Computed values

Within r²SCAN+rVV10, BaZnPo2 (space group I4/mcm) is found to have a computed band gap of 0.99 eV.
Within r2SCAN, tetragonal PbIn<sub>2</sub>Te<sub>4</sub> (space group I-4, no. 82) is found to have a formation energy of -0.41 eV/atom.
CdSb2S3Br2 (space group P21/m) was studied in r²SCAN+D4, where its volume equals 26.8 Å³/atom.
tetragonal CsNb<sub>2</sub>CSe<sub>2</sub> (space group P4/mmm, no. 123) was studied in r²SCAN+rVV10, where its formation energy equals -0.72 eV/atom.
Within r2SCAN, hexagonal ScCuSi (space group P6<sub>3</sub>/mmc, no. 194) is found to have a width of the hyperbolic range of photon energy of 0.13 eV, a chroma C* of 15, a lightness L* of 75, a redness a* of 7, a yellowness b* of 13 and a least plasma energy over polarisations of 2.55 eV.
orthorhombic Cu<sub>3</sub>NbO<sub>4</sub> (space group Cmmm, no. 65) was studied in r²SCAN+rVV10, where its density equals 5.21 g/cm³, its energy above competing phases equals 161 meV/atom and its cohesive energy equals 5.24 eV/atom.
trigonal PtBeSi<sub>3</sub> (space group P3m1, no. 156) was studied in PBEsol, harmonic, where its lowest optical phonon at Γ (negative if imaginary) by PBEsol equals 49 cm⁻¹, its highest phonon at Γ without the LO shift by PBEsol equals 532 cm⁻¹, its lowest phonon among the waves that double the cell (negative if imaginary) by PBEsol equals 7 cm⁻¹, its most imaginary phonon (negative, or 0 if there is none) by PBEsol equals 0 cm⁻¹, its top of the phonon spectrum by PBEsol equals 544 cm⁻¹ and its mean phonon frequency by PBEsol equals 279 cm⁻¹.
Within r²SCAN, from the optical spectrum, cubic ScZrPt<sub>2</sub> (space group Fm-3m, no. 225) is found to have a plasma energy of the free electrons of 6.34 eV.
In the lab, ZnIn2S4 (Fd-3m) shows a band gap of 2.4 eV (spinel, 80 K, photoluminescence and resonant Raman). cubic ZnIn<sub>2</sub>S<sub>4</sub> (space group Fd-3m, no. 227) was studied in DD-r²SCANH with spin-orbit coupling, where its computed band gap equals 2.80 eV.
Within HSE06, monoclinic ZrTi<sub>2</sub>S<sub>6</sub> (space group C2/m, no. 12) is found to have a computed least direct gap of 1.25 eV.
rhombohedral NbSCl (space group R3m, no. 160) was studied in r²SCAN+D4, where its density-of-states mass of the electrons equals 3.32 mₑ, its electrons' least distance to the next band, among the states near their edge equals 0.33 eV, its electron mass in the lightest direction equals 0.74 mₑ, its electron mass in the heaviest direction equals 1.23 mₑ, its electrons' distance to the next band at their edge equals 0.74 eV and its density-of-states mass of the holes equals 0.97 mₑ.
monoclinic In<sub>3</sub>Si<sub>2</sub>H<sub>2</sub>S<sub>3</sub> (space group P2<sub>1</sub>/m, no. 11) was studied in r²SCAN+rVV10, where its mean electron effective mass equals 0.38 m_e.
Within r²SCAN+rVV10, CsRbSiTe3 (space group C2/m) is found to have a change of the mean refractive index with pressure of 87.00 10⁻³ per GPa, a largest stress-optic coefficient of 67.5 per TPa, a largest acousto-optic figure of merit for longitudinal sound of 243.7 10⁻¹⁵ s³/kg and a largest Brillouin figure n⁷p²/ρv of 1458 10⁻⁹ m² s/kg.
Within HSE06, cubic Na<sub>3</sub>N (space group Pm-3m, no. 221) is found to have a computed band gap of 0.00 eV.
Measurements on LiPd2Sn (Fm-3m) find a volume of 15.36 Å³/atom (diffraction). cubic LiPd<sub>2</sub>Sn (space group Fm-3m, no. 225) was studied in r2SCAN, where its volume equals 15.7 Å³/atom.
Within r2SCAN, tetragonal CaNiSi<sub>3</sub> (space group P4mm, no. 99) is found to have a net magnetic moment of 0.00 μB/atom.
KAg3Se2 (space group C2/m) was studied in HSE06, where its computed least direct gap equals 0.85 eV.
Within r2SCAN, orthorhombic Mg<sub>5</sub>InGa (space group Ima2, no. 46) is found to have a formation energy of -0.12 eV/atom.
orthorhombic Ag<sub>2</sub>SrSnSe<sub>4</sub> (space group I222, no. 23) was studied in HSE06, where its computed band gap equals 0.61 eV.
monoclinic LuOAt (space group C2/m, no. 12) was studied in r2SCAN, where its electronic permittivity equals 4.66.
Experimentally, LuAlO3 (Pnma) has a refractive index of 1.94 (single crystal, at 365 nm, Ce-activated). orthorhombic LuAlO<sub>3</sub> (space group Pnma, no. 62) was studied in r²SCAN, of the electrons alone, at long wavelengths, where its birefringence equals 0.036 and its refractive index equals 1.956.
cubic Rb<sub>2</sub>NaTlF<sub>6</sub> (space group Fm-3m, no. 225) was studied in r2SCAN, where its formation energy equals -2.67 eV/atom.
cubic Hg<sub>3</sub>Se<sub>2</sub>F<sub>2</sub> (space group I2<sub>1</sub>3, no. 199) was studied in r2SCAN, where its volume equals 21.5 Å³/atom.
Within Boltzmann equation in PET-MAD, on a structure that the potential relaxed and DFT didn't, hexagonal KAlSn (space group P-6m2, no. 187) (temperature: 300, grain: 50) is found to have a mean lattice thermal conductivity at 300 K by the Boltzmann equation in a learned potential of 6.00 W/(m K), a lattice thermal conductivity in its best direction at 300 K by the Boltzmann equation in a learned potential of 8.19 W/(m K), a lattice thermal conductivity in its worst direction at 300 K by the Boltzmann equation in a learned potential of 1.61 W/(m K), a ratio of the best direction's lattice thermal conductivity to the worst's at 300 K by the Boltzmann equation in a learned potential of 5.09, a mean lattice thermal conductivity with one isotope of each element at 300 K by the Boltzmann equation in a learned potential of 6.23 W/(m K) and a mean width of the phonons, as a share of their frequency, at 300 K by the Boltzmann equation in a learned potential of 1.6 %.